DFT results

When Zr$_{7}$NbNi in Fmm2, #42 is calculated with r²SCAN, the average distance from Nb to its 12 nearest neighbors is 3.054 Å.
When Zn incorporated on the Pd sublattice (site 1 of 2) in Co$_{3}$PtPd$_{2}$ in P3m1, #156 (doped with 12.5% zinc) is calculated with GGA-PBEsol, the average DOS within approximately ±0.4 eV of the Fermi level is 1.017 states/eV per atom, the electron spin polarization in an energy window around E$_{F}$ is -60.68 %, the total magnetization of the cell is 24.04 Bohr magnetons and the largest on-site spin moment is 1.926 Bohr magnetons.
We ran HSE03 on Cu$_{2}$GeS$_{3}$ in Fdd2, #43 and found that its calculated largest E$_{g}$ near the Fermi energy is 0.909 eV and its calculated HOMO-LUMO gap is 0.909 eV. Experiment gives Cu2GeS3 (Cc) a band gap of 1.59 eV (exciton photoluminescence).
We ran PET-MAD-S 1.6 (machine-learned potential) on the (110) surface of PbPo in Fm-3m (7.0 Å film) and found that its surface energy σ is 0.44 J m⁻².
When Pt$_{2}$Pd$_{5}$ in C2/m, #12 is calculated with r²SCAN, the lattice constant a is 8.753 Å, the length of lattice vector b is 3.916 Å and the c is 6.180 Å.
When a neutral Te monovacancy in Ag$_{2}$ZnSiTe$_{4}$ in I$\bar{4}$2m, #121 (32 atoms per supercell, pure elements as reference) is calculated with HSE (remark: doubtful: it includes the strain energy of another functional's geometry), the energy of formation is 2.21 eV.
We ran DSH on In$_{2}$TaNbO$_{8}$ in P2, #3 and found that its calculated band gap is 5.86 eV.
We ran r²SCAN on a (11-20) film of LaAuCu2 (about 9 Å thick (on the ordered crystal's own axes), with Pt for the outermost Au) and found that its work function Φ is 3.58 eV.
We ran MACE-MPA-0 (machine-learned potential) on LiSnPbCl$_{5}$ in P1, #1 and found that its V/N is 30.6 A^3/atom.
We ran r2SCAN+D3(BJ) on RaGa$_{2}$Br$_{6}$ in R3, #146 and found that its formation enthalpy is -1.57 eV/atom.
We ran r²SCAN on an Y$_{3}$Pd$_{2}$(100) slab in P4/mbm, #127 (slab thickness = 15.4 Å) and found that its surface energy σ is 1.23 J m⁻².
We ran mBEEF on Ba$_{2}$ZrTiN$_{4}$ in P4mm, #99 and found that its calculated largest E$_{g}$ near the Fermi energy is 1.254 eV and its calculated HOMO-LUMO gap is 1.254 eV.
When Ag substituting for Na (site 1 of 2) in Na2Te2O7 in Imma (1 in 8) is calculated with TASK, the total magnetization of the cell is 0.001 Bohr magnetons and the largest on-site spin moment is 0.001 Bohr magnetons.
We ran r²SCAN on Ba$_{2}$SrCl$_{6}$ in Immm, #71 (remark: doubtful) and found that its harmonic average of the effective mass of holes over crystal directions is 1.256 m₀.
We ran GGA-PBEsol on a neutral H interstitial in Y3Sb in P1 (32-atom cell, Y-rich) and found that its energy of formation is -1.15 eV.
When a GeSi$_{2}$(110) slab in I4$_{1}$/amd, #141 (film thickness: 9.6 Å, termination: H) is calculated with r2SCAN+rVV10, the ionization potential (IP) is 5.10 eV.
We ran r²SCAN on a neutral Ge monovacancy in LaZrNi$_{2}$Ge$_{2}$ in P$\bar{3}$m1, #164 (periodic cell with 24 atoms) and found that its average DOS within approximately ±0.4 eV of the Fermi level is 0.581 states/eV per atom.
When Ba incorporated on the Rb sublattice in Rb$_{2}$LiInF$_{6}$ in Fm$\bar{3}$m, #225 (1/8 substitution) is calculated with r²SCAN, the energy of substitution is -0.42 eV.
We ran r2SCAN+rVV10 on a 2D sheet of HfSbTe$_{4}$ in C2/m, #12 (1-layer slab) (remark: doubtful: it includes the strain energy of another functional's geometry) and found that its formation enthalpy is -0.40 eV/atom.
We ran r2SCAN+D3(BJ) on As$_{7}$P in P1, #1 and found that its average distance from As to its 3 nearest neighbors is 2.452 Å.
We ran GGA-PBEsol on SrPb$_{2}$B$_{3}$P$_{3}$O$_{15}$ in C2, #5 (remark: doubtful) and found that its harmonic average of the effective mass of holes over crystal directions is 1.843 m₀.
We ran GGA-PBEsol on neutral Se on the Cu site (site 2 of 3) in Cu$_{6}$MnWSe$_{8}$ in P$\bar{4}$m2, #115 (periodic cell with 32 atoms) and found that its total magnetization of the cell is 7 Bohr magnetons and its largest on-site spin moment is 3.301 Bohr magnetons.
When a neutral V-on-Hf antisite in HfV3Ga2N2 in P3m1 (32-atom cell) is calculated with HSE, the average DOS within approximately ±0.4 eV of the Fermi level is 0.472 states/eV per atom.
When the (010) surface of Pd3CuGa2 in Ibam (19.7 Å film) is calculated with GGA-PBEsol, the surface energy σ is 1.25 J m⁻².
When Cs incorporated on the K sublattice in KAg$_{2}$AlF$_{6}$ in R$\bar{3}$, #148 (1/4 substitution) is calculated with HSE, the calculated largest E$_{g}$ near the Fermi energy is 4.536 eV and the calculated HOMO-LUMO gap is 4.536 eV.
We ran HSE03 on a neutral Au monovacancy (site 3 of 4) in Au$_{4}$InSi in P$\bar{1}$, #2 (periodic cell with 36 atoms) and found that its average DOS within approximately ±0.4 eV of the Fermi level is 0.276 states/eV per atom.
When Sb incorporated on the Se sublattice (next to 1 Cd and 3 Hg) in Cd$_{2}$Hg$_{2}$Se$_{3}$Te in P3m1, #156 (1/12 substitution) is calculated with HSE, the calculated HOMO-LUMO gap is 0.000 eV.
We ran PET-MAD-S 1.6 (machine-learned potential) on Nb2VC2 in P4/mbm and found that its Debye characteristic temperature from elastic data is 608.4 K.
When neutral Ru on the vanadium site in VRu$_{4}$Si$_{3}$ in P4/mmm, #123 (periodic cell with 32 atoms) is calculated with r²SCAN, the avg. 1NN radial relaxation around the defect (+ outward, − inward) is 0.020 Å and the maximum change in position of a host atom is 0.022 Å.
We ran mBJ on Zn$_{2}$AlInN$_{2}$O$_{2}$ in Pc, #7 and found that its calculated band gap is 2.24 eV.
We ran rev-vdW-DF2 on a neutral O monovacancy in rutile-type RuO$_{2}$ (24-atom cell, O-rich growth conditions) (remark: doubtful: it includes the strain energy of another functional's geometry) and found that its energy of formation is 3.93 eV.
We ran r²SCAN on a Rb$_{2}$CdZn$_{2}$S$_{4}$(010) slab in C2/m, #12 (slab thickness = 5.8 Å) and found that its calculated band gap is 0.88 eV.